DFT results

Crystal  Space group  System  Functional  Remark  Result  experimental value
CuAu-ordered silver indium selenide  P-4m2, No. 115  -  B3PW91  -  theoretical direct gap Eg,dir 0.729 eV  AgInSe2 (I-42d): band gap = 1.18 eV
YScAlN3  P3m1, No. 156  uniaxially strained by +1.2% along [1-100]  HSE06  -  theoretical band-gap energy 1.27 eV  -
CdGeSe2  P-6m2  -  LDA  doubtful  density of states within about 0.2 eV of the Fermi energy 0.291 states/eV per atom  -
Cd3BeS2Se2  Cmm2  -  MACE-MPA-0+D3(BJ) (machine-learned potential)  -  bulk elastic modulus 59 GPa  -
LiBe2SiGe  P4/nmm  -  PBE  -  atomic volume 14.2 Å^3/atom  -
ordered GaP0.5As0.5  P3m1, No. 156  ε_biax = +1.5% in the (0001) plane  PET-OMAD-S (machine-learned potential)  -  atomic volume 21.9 Å^3/atom  -
ordered CoGe0.25Si0.75  R3, No. 146  -  r2SCAN  -  E_f -0.37 eV per atom  -
YPb3  Pm-3m, No. 221  keeping the CaPb3 lattice  vdW-DF-cx  without LO-TO splitting  highest-frequency Γ mode without LO–TO splitting 113 cm-1  -
ordered Cd0.5Mg0.5CS3  R-3, No. 148  ε_biax = +0.5% in the (0001) plane  PBE  -  directional harmonic mean hole mass ⟨1/mh*⟩⁻¹ 1.095 m_e; E_strained − E_unstrained 0.272 meV atom⁻¹; average in-plane stress (tensile positive) 0.493 GPa  -
HfSnO4  Cm  -  PBEsol  -  E_f -2.62 eV per atom  -
hexagonal Ni2In  P63/mmc  at 2 GPa  PET-OMAD-S (machine-learned potential)  -  atomic volume 13.3 Å^3/atom  Ni2In (P63/mmc) at ambient pressure: volume = 13.56 Å³/atom (diffraction)
Ni4Hg3Sn3  P2/m, No. 10  ε_biax = +0.75% in the (001) plane  PBE  -  atomic volume 18.6 Å^3/atom  -
CuZnAs  F-43m  -  PBE+D3  -  density of states within about 0.2 eV of the Fermi energy 0.115 states/eV per atom  -
sulfur (S)  P3_121, No. 152  -  PBE+D4  -  atomic volume 22.9 Å^3/atom  S (Fddd): volume = 26.15 Å³/atom (293 K, diffraction)
BiInSe3  -  sheet, biaxial strain ε∥ = +3%  TPSS  doubtful  E_vac − E_CBM 4.90 eV  -
boron nitride (BN)  Fmm2, No. 42  ε_biax = +4.5% in the (010) plane  GFN1-xTB (tight binding)  -  theoretical direct gap Eg,dir 3.519 eV  BN (hexagonal (layered), P63/mmc): smallest direct gap = 6.42 eV (film, 300 K, photocurrent excitation spectroscopy)
YRu2Si2  I4/mmm, No. 139  external pressure of 12 GPa  PBE  -  atomic volume 15.7 Å^3/atom  -
BaCoSO  Cmcm  +2% biaxial strain in the (100) plane  PBE  -  largest Ba–ligand distance in the first coordination shell 3.318 angstrom; out-of-plane strain ε⊥ for the (100) orientation -1.250 %  -
In3NPAs  Imm2, No. 44  +4.5% [010]/[001] shear strain  PET-MAD-S 1.6+D3(BJ) (machine-learned potential)  -  E_strained − E_unstrained 6.418 meV atom⁻¹; τ_shear 1.981 GPa  -
HgSnS2  P-6m2, No. 187  -  PBE  -  density of states within about 0.2 eV of the Fermi energy 0.171 states/eV per atom  -
ordered W0.75Mo0.25Se2  Pmm2, No. 25  -  GFN1-xTB (tight binding)  -  atomic volume 19.0 Å^3/atom  -
ordered Hg0.5Mg0.25Zn0.25S  P3m1, No. 156  30% unlike-species pairs, P3m1 ordering  PBEsol  -  E_f -0.61 eV per atom  -
Ge3Si  R3m  -0.75% biaxial strain in the (0001) plane  PBE0@PBE  -  theoretical direct gap Eg,dir 1.724 eV  -
Al3GaSb4  P-43m  at 6 GPa  B3LYP  -  theoretical band-gap energy 1.79 eV  -